Simulation summary

trigonal CaInPuCl6 in P-31c, #163 | r2SCAN+U | total magnetic moment per atom: 0.56 μB/atom
K3USb2Se6 in C2/m | r2SCAN+rVV10 shifted to the HSE06 gap | refractive index at 589 nm in a direction 53° from the a axis: 2.75 | index of refraction at 589 nm for light polarized 30° from the c-axis: 2.77 | n(589 nm) at 35° from the b axis: 2.89
hexagonal Sc3SiN2 in P63/mmc, #194 | r2SCAN meta-GGA | atomic volume: 13.8 Å^3/atom
orthorhombic SrPtIn3 in Pnma, #62 | r2SCAN meta-GGA | main component Vzz of the EFG tensor at Sr: 3.86 ×10²¹ V/m² | EFG asymmetry (Sr): 0.63 | size of the Sr NMR quadrupolar coupling CQ: 28.4 MHz | highest pure quadrupole resonance frequency of strontium: 4.59 MHz
triclinic C13H9NO6 in P-1, #2 | r2SCAN+rVV10 | average net Bader charge per C atom: 0.29 e | average net Bader charge per H atom: 0.17 e | average net Bader charge per O atom: -0.96 e | average net Bader charge per N atom: 0.36 e
Nb3Cl8 in P-3m1 | HSE06 hybrid DFT | calculated band gap: 1.11 eV [experiment: optical gap 1.12 eV (100 nm, optical absorption peak)]
hexagonal Mn3Sn | r2SCAN meta-GGA | Mn 3d electron count per atom (filled states): 5.7 | occupied Mn 3d band center relative to the Fermi level: -2.97 eV | Sn 5s electron count per atom (filled states): 1.5 | occupied Sn 5s band center relative to the Fermi level: -8.35 eV | Sn 5p electron count per atom (filled states): 3.5 | occupied Sn 5p band center relative to the Fermi level: -3.60 eV
tetragonal K6(SeO5)(SeO4) in P41212, #92 | r2SCAN meta-GGA | mean K Bader volume: 19.6 Å3 | mean Se Bader volume: 8.2 Å3 | mean O Bader volume: 17.0 Å3
monoclinic C15H14BrN in Cc, #9 | r2SCAN+rVV10 | electron mass parallel to the b-axis: 18 m₀ | electron effective mass at 4° from [101]: 19 m₀
orthorhombic LaMg4Ni in Pmma, #51 | r2SCAN meta-GGA (remark: metallic, and in good metals electrons carry most of the heat) | K/G: 2.64 | speed of longitudinal sound waves: 4.45 km/s | transverse speed of sound: 2.23 km/s | average sound velocity: 2.51 km/s | Debye temperature (ΘD): 263 K | minimum lattice thermal conductivity: 0.62 W/(m K)
orthorhombic Sr2Cu5Ga4 in Fmmm, #69 | r2SCAN meta-GGA | Cu 3d electron count per atom (filled states): 9.7 | occupied Cu 3d band center relative to the Fermi level: -3.30 eV | Ga 4s electron count per atom (filled states): 1.4 | occupied Ga 4s band center relative to the Fermi level: -6.48 eV | Ga 4p electron count per atom (filled states): 2.7 | occupied Ga 4p band center relative to the Fermi level: -2.80 eV
rhombohedral Sc2TeS in R3m, #160 | r2SCAN meta-GGA | S 3p electron count per atom (filled states): 4.7 | occupied S 3p band center relative to the Fermi level: -5.83 eV
Sr3Th3PuN8 in R-3m | r2SCAN meta-GGA | splitting between the top valence band and the next same-spin band: 0.59 eV
hexagonal Ba3Rh2WO9 in P63/mmc, #194 | r2SCAN meta-GGA | Ba 5p electron count per atom (filled states): 5.9 | occupied Ba 5p band center relative to the valence band maximum: -12.11 eV | Rh 4d electron count per atom (filled states): 7.3 | occupied Rh 4d band center relative to the valence band maximum: -2.69 eV | W 5d electron count per atom (filled states): 3.1 | occupied W 5d band center relative to the valence band maximum: -5.88 eV
orthorhombic Ba2ZnSi3 in Fmmm, #69 | r2SCAN meta-GGA | bulk modulus K: 57 GPa
rhombohedral Ag2Au3F6 in R-3c, #167 | r2SCAN meta-GGA | N_4d(EF) of Ag in states/(eV·Ag atom): 0.29 | N_5d(EF) of Au in states/(eV·Au atom): 0.78 | N_2p(EF) of F in states/(eV·F atom): 0.16
C4H20B20Te4 in P-1 | r2SCAN+rVV10 | bulk modulus K: 12 GPa
tetragonal ZrNbRu2 in P4/mmm, #123 | r2SCAN meta-GGA | density of electronic states at εF: 0.73 per eV per atom
monoclinic Tl2Ca3F8 in C2/m, #12 | r2SCAN+rVV10 | effective electron mass in the c direction: 0.79 m₀ | electron mass parallel to the b-axis: 1.4 m₀ | effective electron mass along a*: 2.1 m₀
triclinic Mn3(P2O7)2 in P1, #1 | r2SCAN+U | electron mass parallel to the b-axis: 3.9 m₀
Cs2HfMo3O12 in C2/c | HSE06 hybrid DFT | calculated band gap: 5.28 eV
Ba2Zn2Sb3 in C2/m | r2SCAN+rVV10 | E_f: -0.82 eV per atom
CaMg14MnO16 in Pmmm | r2SCAN+U | splitting between the top valence band and the next same-spin band: 0.55 eV
orthorhombic SbSeCl in Pnma, #62 | r2SCAN+rVV10 | closest Sb–Se contact distance: 2.63 Å | closest Sb–Cl contact distance: 2.81 Å
orthorhombic Y4Ir3Ga in Pmm2, #25 | r2SCAN meta-GGA | worst-axis resistivity scaling figure of merit ρ0 × λ: 60.0 ×10⁻¹⁶ Ω m²
BaNi3As3 in Pm-3n | r2SCAN meta-GGA | density of electronic states at εF: 0.71 per eV per atom
triclinic CdNp4O12 in P-1, #2 | HSE06 hybrid DFT | calculated band gap: 2.91 eV
HfZrCu in Cmcm | r2SCAN meta-GGA | size of the Zr NMR quadrupolar coupling CQ: 3.54 MHz | highest pure quadrupole resonance frequency of zirconium: 0.967 MHz | main component Vzz of the EFG tensor at Cu: -3.63 ×10²¹ V/m² | EFG asymmetry (Cu): 0.00 | size of the Cu NMR quadrupolar coupling CQ: 19.3 MHz | highest pure quadrupole resonance frequency of copper: 9.66 MHz
triclinic Y2MoO3(SeO3)3 in P-1, #2 | HSE06 hybrid DFT | calculated band gap: 4.18 eV
cubic TiFeCuAl in F-43m, #216 | r2SCAN meta-GGA | optical dielectric constant (real part, 633 nm): 4.1 | imaginary dielectric function ε2(633 nm): 17
orthorhombic Hf5Bi in Cmmm, #65 | r2SCAN meta-GGA | closest Hf–Bi contact distance: 3.08 Å | Hf–Hf nearest-neighbor distance: 3.08 Å
BaAuAl6 in P4/mmm | r2SCAN meta-GGA | worst-axis resistivity scaling figure of merit ρ0 × λ: 32.7 ×10⁻¹⁶ Ω m²